Calculated properties

fluorite CdF2 (Fm-3m)
functional: PBE
volume: 13.8 Å³ per atom
measured: volume = 13.03 Å³/atom (diffraction)

BiTlSe<sub>2</sub> (C2/m, No. 12)
functional: PBE
volume: 30.7 Å³ per atom

shandite-type Ni3Sn2S2 (R-3m), at 2.5 GPa
functional: r²SCAN
volume: 15.8 Å³ per atom
measured: Ni3Sn2S2 (R-3m) at ambient pressure: volume = 16.25 Å³/atom (diffraction)

TaSiGe2 (R-3m)
functional: PBEsol
volume: 16.8 Å³ per atom

Pt2TeS (Fmmm)
functional: PBEsol
remark: doubtful
volume: 21.9 Å³ per atom

MoP (P-6m2), -0.8% uniaxial strain along [0001]
functional: r²SCAN
volume: 14.4 Å³ per atom
measured: unstrained MoP (P-6m2): volume = 14.35 Å³/atom (diffraction)

Nb<sub>2</sub>TaTiC<sub>4</sub> (P4/mmm, No. 123)
functional: MACE-MPA-0 (machine-learned potential)
volume: 11.0 Å³ per atom

GaAs
functional: r²SCAN
volume: 22.9 Å³ per atom
measured: volume = 22.59 Å³/atom (diffraction)

nickeline (NiAs) (P63/mmc)
functional: LDA
volume: 13.5 Å³ per atom
measured: volume = 14.07 Å³/atom (diffraction)

2H-SiC, +1% biaxial strain in the (10-10) plane
functional: PET-OMat-S+D3(BJ) (machine-learned potential)
volume: 10.5 Å³ per atom
measured: unstrained SiC (P63mc): volume = 10.34 Å³/atom (diffraction)

half-Heusler PdMgSb (F-43m, No. 216)
functional: PET-OMAD-S (machine-learned potential)
volume: 20.5 Å³ per atom

stishovite (SiO2) (P42/mnm), at 16 GPa
functional: LDA
volume: 7.4 Å³ per atom
measured: SiO2 (P42/mnm) at ambient pressure: volume = 7.76 Å³/atom (diffraction)

AlB2-type NbB<sub>2</sub> (P6/mmm, No. 191), +2% biaxial strain in the (11-20) plane
functional: PBE
volume: 9.7 Å³ per atom

InScN<sub>2</sub> (P-4m2, No. 115)
functional: PET-MAD-S 1.6 (machine-learned potential)
volume: 15.1 Å³ per atom

L12 Pt3In (Pm-3m), -0.5% biaxial strain in the (001) plane
functional: vdW-DF-C09
volume: 16.1 Å³ per atom
measured: unstrained Pt3In (Pm-3m): volume = 15.86 Å³/atom (diffraction)

ZnO, -2% uniaxial strain along [0001]
functional: Tersoff (force field)
volume: 11.7 Å³ per atom
measured: unstrained ZnO (P63mc): volume = 11.90 Å³/atom (293 K, diffraction)

RhLaSi<sub>3</sub> (I4mm, No. 107)
functional: r²SCAN
volume: 18.0 Å³ per atom

cristobalite-type BAsO4 (I-4), at 6 GPa
functional: PBE
volume: 10.9 Å³ per atom
measured: BAsO4 (I-4) at ambient pressure: volume = 11.26 Å³/atom (diffraction)

CdYGe (P6<sub>3</sub>/mmc, No. 194)
functional: PBEsol
volume: 21.4 Å³ per atom

Heusler InPt<sub>2</sub>Sc
functional: PET-OMat-S (machine-learned potential)
volume: 18.0 Å³ per atom

NaNCO (R3m, No. 160)
functional: optB86b-vdW
volume: 13.9 Å³ per atom
measured: volume = 13.93 Å³/atom (diffraction)

GaAl<sub>3</sub>Sb<sub>4</sub> (P-43m, No. 215)
functional: LDA
volume: 28.2 Å³ per atom

NbHfN (P4/nmm, No. 129)
functional: PET-OMat-S (machine-learned potential)
volume: 14.2 Å³ per atom

wurtzite BP
functional: PET-OMAD-S (machine-learned potential)
volume: 11.6 Å³ per atom
measured: BP (F-43m): volume = 11.77 Å³/atom (diffraction)

c-BN
functional: BLYP
volume: 6.1 Å³ per atom
measured: volume = 5.91 Å³/atom (diffraction)

Mo<sub>2</sub>NbTa (Fm-3m, No. 225)
functional: PBE
volume: 16.8 Å³ per atom

LiBSiO<sub>4</sub> (I-4, No. 82)
functional: PET-OMat-S (machine-learned potential)
volume: 9.7 Å³ per atom
measured: volume = 9.29 Å³/atom (diffraction)

hexagonal PdTe, -0.75% biaxial strain in the (0001) plane
functional: PET-MAD-S 1.6 (machine-learned potential)
volume: 21.8 Å³ per atom
measured: unstrained PdTe (P63/mmc): volume = 21.17 Å³/atom (diffraction)

CrB-type NiB, +2% biaxial strain in the (001) plane
functional: r²SCAN
volume: 8.1 Å³ per atom
measured: unstrained NiB (Cmcm): volume = 8.02 Å³/atom (diffraction)

Ta2Mo3 (R-3m)
functional: r²SCAN
volume: 16.5 Å³ per atom

AlNaSi (P4/nmm, No. 129)
functional: PBEsol
volume: 20.5 Å³ per atom
measured: volume = 21.03 Å³/atom (diffraction)

luzonite AlGa<sub>3</sub>As<sub>4</sub>
functional: GFN1-xTB (tight binding)
volume: 23.4 Å³ per atom